Task: estimate the PBE result for HfMn2 (Fd-3m).
Answer: formation enthalpy -0.23 eV per atom
In the lab, HfMn2 (P63/mmc) shows a formation enthalpy of -60.9 kJ/mol, or -0.2104 eV/atom (powder, high-temperature direct synthesis calorimetry).

Q: What does r2SCAN+U give for NiInF6 (P-1) (remark: the magnetic order is undecided)?
A: The maximum atomic magnetic moment μ_max is 0.94 μ_B, the magnetization is 0.12 T and the energy advantage of parallel spin alignment over the best alternative arrangement is 0.0 meV per magnetic atom.

Q: What does r2SCAN give for rhombohedral double perovskite Ba2BiTaO6?
A: The formation enthalpy is -2.77 eV per atom.

Q: What does r2SCAN+rVV10 give for KVOF3 (Amm2)?
A: The theoretical density is 3.04 g/cm^3, the energy relative to competing phases is 48 meV per atom and the cohesive energy per atom is 4.97 eV per atom.